- Ta in Im-3m: PBEsol volume 17.7 Å³ per atom [experimental value: volume = 18.01 Å³/atom (diffraction)]
- Zr3Ge3N8 in R3, -1% biaxial strain in the (0001) plane: r2SCAN volume 12.6 Å³ per atom
- Ge3C in P3m1, No. 156, uniaxial [11-20] strain of -2.4%: GFN1-xTB (tight binding) volume 18.3 Å³ per atom
- MoVTe4 in P-6m2, No. 187, +1.5% biaxial strain parallel to (0001): rev-vdW-DF2 volume 25.6 Å³ per atom
- CsLiTa2O6 in R3m, No. 160: PBEsol volume 13.2 Å³ per atom
- InAlO3 in R3m, No. 160, -3% biaxial strain parallel to (11-20): PBEsol volume 10.6 Å³ per atom
- Nb4AlCN4 in R3m, No. 160, P = 7.5 GPa: PET-MAD-S 1.6 (machine-learned potential) volume 10.2 Å³ per atom
- SrCaCr2O4 in I4/mmm: PBE (remark: not the ground state) volume 13.1 Å³ per atom